DFT results

## D019 AlTi3
MACE-MPA-0 (machine-learned potential) results
average volume per atom: 16.6 Å^3/atom
measured: volume 16.72 Å³/atom (300 K, diffraction)

## CrB-type NbB in Cmcm
PET-OMAD-S (machine-learned potential) results
lowest optical phonon frequency at Γ (imaginary shown as negative): 202.0 1/cm

## wurtzite CGe, biaxial ε_∥ = +2%, (0001) plane
B3LYP results
calculated minimum direct band gap: 4.066 eV

## C54-Si2Ti, at a pressure of 6 GPa
MACE-MPA-0 (machine-learned potential) results
average volume per atom: 13.4 Å^3/atom
measured: Si2Ti (Fddd) at ambient pressure: volume 14.14 Å³/atom (diffraction)

## Ti3W5 in R32, in the W5Mo3 lattice
PBE results
DOS within ~0.2 eV of E_F: 1.123 states/eV per atom

## Ru3Zr in Pm-3m
r²SCAN results
bulk modulus B: 241 GPa

## Bi2O2S in P-3m1
PBEsol results
mass density: 8.798 g/cm3
nearest-neighbor distance averaged over all atoms: 2.458 angstrom
lattice constant a: 3.942 angstrom
cell parameter along the c axis: 6.762 angstrom
average nearest-neighbor distance at the 4-coordinate Bi site: 2.366 angstrom

## InN3Sc2 in P3m1
PET-OMAD-S (machine-learned potential) results
bulk modulus B: 139 GPa

## brucite-type CdH2O2, biaxial ε_∥ = -2.4%, (0001) plane
LDA results
CBM effective mass: 0.31 mₑ

## MgO in Fm-3m, -0.5% biaxial strain in the (001) plane
MACE-MPA-0 (machine-learned potential) results
E_strained − E_unstrained: 0.452 meV per atom
mean in-plane stress (negative in compression): -1.521 GPa

## NaCl-type AgCl
PET-OMAD-S (machine-learned potential) results
VRH Poisson's ratio: 0.429
longitudinal sound speed in the polycrystalline material: 3.296 km s⁻¹
transverse acoustic velocity v_T in polycrystalline form: 1.163 km s⁻¹
Debye temperature derived from elastic moduli: 144.6 K
measured: Poisson's ratio 0.41 (cerargyrite), longitudinal speed of sound 3.132 km/s (rock salt, 293 K, Hill average of single-crystal constants, ultrasonic pulse), transverse speed of sound 1.194 km/s (rock salt, 293 K, Hill average of single-crystal constants, ultrasonic pulse), Debye temperature 180 K (calorimetric, fit at T near theta/2)

## fluorite-type PtSn2 in Fm-3m
PET-OMAD-S (machine-learned potential) results
average volume per atom: 22.4 Å^3/atom
measured: volume 22.25 Å³/atom (diffraction)

## B1 CsF
PBE results
average volume per atom: 28.5 Å^3/atom
measured: volume 27.11 Å³/atom (diffraction)

## HfMoN2 in P-6m2
r²SCAN results
bulk resistivity × MFP, directional mean: 11.97 10⁻¹⁶ Ω m²
(ρλ)_ab: 10.57 10⁻¹⁶ Ω m²
ρλ along the c-axis: 16.28 10⁻¹⁶ Ω m²
VRH Poisson's ratio: 0.303
longitudinal sound speed in the polycrystalline material: 6.462 km s⁻¹
transverse acoustic velocity v_T in polycrystalline form: 3.434 km s⁻¹

## macedonite (O3PbTi)
PBEsol results
remark: doubtful
bulk modulus B: 81 GPa
measured: bulk modulus 85.7 GPa (tetragonal perovskite, X-ray diffraction)

## Al5RhW2 in P4/mmm
PBE results
remark: doubtful: it includes the strain energy of another functional's geometry
E_form: -0.11 eV per atom

## Rh3Ti in Pm-3m
r²SCAN results
ρ(300 K): 12.4 μΩ cm

## AlAsIn2P2 in I-4m2
PET-OMAD-S (machine-learned potential) results
single-crystal elastic constant C44: 39.92 GPa
VRH Poisson's ratio: 0.300
Vickers hardness predicted by an empirical model: 4.623 GPa
longitudinal sound speed in the polycrystalline material: 4.906 km s⁻¹
transverse acoustic velocity v_T in polycrystalline form: 2.622 km s⁻¹
Debye temperature derived from elastic moduli: 300.4 K

## rocksalt HfN in Fm-3m
r²SCAN results
electron-phonon interaction constant lambda: 0.970
electron mean free path (EMFP) at room temperature: 4.322 nm

## rock-salt CaSe in Fm-3m
PBEsol results
Hill-averaged shear modulus G_H: 35.06 GPa
Hill Young's modulus E_H: 86.01 GPa
single-crystal elastic constant C11: 119.6 GPa
single-crystal elastic constant C12: 18.90 GPa
single-crystal elastic constant C44: 27.41 GPa

## BaAlGeH in P3m1, -1% biaxial strain in the (0001) plane
PBEsol results
Hill-averaged shear modulus G_H: 40.74 GPa
Hill Young's modulus E_H: 97.83 GPa
single-crystal elastic constant C11: 136.7 GPa
single-crystal elastic constant C12: 34.85 GPa
single-crystal elastic constant C13: 27.77 GPa

## C3GeSi4 in P-43m
PBEsol results
mass density: 3.640 g/cm3
nearest-neighbor distance averaged over all atoms: 1.991 angstrom
lattice constant a: 4.654 angstrom
average distance d_avg from C to the 4 nearest atoms: 1.961 angstrom
average distance d_avg from Ge to the 4 nearest atoms: 2.203 angstrom

## ordered Ta0.5Nb0.5B in P-6m2
r²SCAN results
DOS within ~0.2 eV of E_F: 0.128 states/eV per atom
Drude ħω_p (rms average over x, y and z): 2.710 eV
in-plane Drude plasma frequency: 2.158 eV
ω_p ∥ c: 3.567 eV
bulk resistivity × MFP, directional mean: 39.94 10⁻¹⁶ Ω m²
(ρλ)_ab: 57.46 10⁻¹⁶ Ω m²

## Ca2ZnN2 in I4/mmm, at 16 GPa
PET-OMAD-S (machine-learned potential) results
average volume per atom: 13.5 Å^3/atom
measured: Ca2ZnN2 (I4/mmm) at ambient pressure: volume 16.26 Å³/atom (diffraction)

## Ir3Ti in I4/mmm
PET-OMAD-S (machine-learned potential) results
lowest optical phonon frequency at Γ (imaginary shown as negative): 116.3 1/cm

## Al2Hf in P6/mmm
PET-MAD-S 1.6 (machine-learned potential) results
lowest optical phonon frequency at Γ (imaginary shown as negative): 149.4 1/cm

## NbCu in P63/mmc
PBEsol results
ρλ along the c-axis: 24.78 10⁻¹⁶ Ω m²
VRH Poisson's ratio: 0.401
longitudinal sound speed in the polycrystalline material: 5.144 km s⁻¹
transverse acoustic velocity v_T in polycrystalline form: 2.095 km s⁻¹
Debye temperature derived from elastic moduli: 280.1 K

## zincblende BeSe
PBEsol results
lattice constant a: 5.135 angstrom
mass density: 4.317 g/cm3
nearest-neighbor distance averaged over all atoms: 2.223 angstrom
d_min(Be–first shell): 2.223 angstrom
longest Be bond length in the first coordination shell: 2.223 angstrom
measured: a = 5.11 Å (zincblende), density 4.315 g/cm³ (sphalerite)

## WC-type TeZr
PET-OMAD-S (machine-learned potential) results
single-crystal elastic constant C44: 103.3 GPa
VRH Poisson's ratio: 0.235
longitudinal sound speed in the polycrystalline material: 4.886 km s⁻¹
transverse acoustic velocity v_T in polycrystalline form: 2.877 km s⁻¹
Debye temperature derived from elastic moduli: 331.9 K

## rocksalt BaO
PBE results
bulk modulus B: 70 GPa
measured: bulk modulus 66.2 GPa (halite, 298 K, isothermal, K' fixed at 5.7)

## C2SiTi in P-4m2, biaxial ε_∥ = -1.6%, (110) plane
HSEsol results
remark: doubtful: the step to a band edge, which was taken from another method's bands, may not hold here
calculated band gap E_g: 1.55 eV

## ordered CdS0.5Se0.5 in P-6m2
PBEsol results
average volume per atom: 21.4 Å^3/atom